DFT results

Compound	Symmetry	Case	Theory	Remark	Calculated band gap [eV]	experimental value
anti-ThCr2Si2-type Er<sub>2</sub>BiO<sub>2</sub>	-	-	LDA	-	0.0	-
CaSnN₂	P4/nmm	-	LDA	-	0.5	CaSnN2 (R-3m): band gap 2.3 eV (UV-vis diffuse reflectance)
hexagonal TaAu<sub>3</sub>	No. 187	-	r²SCAN	-	0.0	-
tetragonal Mg<sub>2</sub>SiO<sub>4</sub>	No. 122	-	revTPSS	-	4.6	Mg2SiO4 (forsterite, Pnma): band gap 8.7 eV (300 K, normal-incidence specular reflectance)
tetragonal HfO<sub>2</sub>	No. 137	-	LDA+SOC	-	4.5	HfO2 (monoclinic, P21/c): band gap 5.7 eV
monoclinic Cd<sub>2</sub>Hg<sub>2</sub>ZnSe<sub>5</sub>	No. 8	-1.5% biaxial strain parallel to (001)	LDA	-	0.0	-
monoclinic InGa<sub>2</sub>N<sub>2</sub>As	No. 8	-	LAK	-	0.0	-
orthorhombic TlCu<sub>2</sub>NbS<sub>4</sub>	No. 40	-	r²SCANh	-	2.5	-
BiO2	C2/c	-1.6% uniaxial strain along [100]	DD-RSH-CAM	-	2.9	unstrained BiO2 (monoclinic, C2/c): optical gap 2.0 eV (powder, UV-Vis diffuse reflectance)
orthorhombic VMoIrRh	No. 47	-	HSEsol	-	0.0	-
hexagonal CdZn<sub>2</sub>O<sub>3</sub>	No. 186	constrained to the MgZn<sub>2</sub>O<sub>3</sub> lattice	HSE06	-	1.7	-
trigonal Hf<sub>2</sub>ZrCN<sub>2</sub>	No. 156	-	SCAN+rVV10	-	0.0	-
tetragonal BaSO<sub>4</sub>	No. 141	-	HSE06	-	7.4	-
rhombohedral InGa<sub>5</sub>B<sub>2</sub>P<sub>8</sub>	No. 160	constrained to the InGa<sub>5</sub>B<sub>2</sub>As<sub>8</sub> lattice	HSE06	-	0.7	-
monoclinic SnN<sub>3</sub>Cl	No. 11	-	PBE0	-	3.8	-
hexagonal Zn<sub>2</sub>SbTe	No. 187	-	LDA (VWN)	-	0.0	-
orthorhombic AlFeO<sub>3</sub>	No. 38	-	PBEsol	not the ground state	0.0	-
tetragonal HfRh<sub>2</sub>Co	No. 123	-	HSE06	-	0.0	-
MgSe	R3m	+0.8% uniaxial strain along [1-100]	HSE12	-	3.9	unstrained MgSe (zinc blende, F-43m): band gap 4.05 eV (300 K)
orthorhombic ZnBiBr	No. 63	-	r²SCAN+D3(BJ)-ATM	doubtful: the gap is so narrow that the bands may be crossed or inverted	0.1	-
tetragonal Sc<sub>3</sub>WZn<sub>2</sub>	No. 123	-	HSE12s	doubtful: it relaxed to a cell whose proportions differ from the given one's by over 8%	0.0	-
tetragonal Hf<sub>2</sub>N<sub>2</sub>O	No. 139	-	HSE12s	-	3.1	-
monoclinic Cu<sub>2</sub>SiTe<sub>2</sub>S	No. 8	-	r²SCAN+D4	-	0.0	-
trigonal Li<sub>2</sub>H<sub>6</sub>PtO<sub>6</sub>	No. 147	-1.5% biaxial strain parallel to (0001)	QSGW	-	6.6	-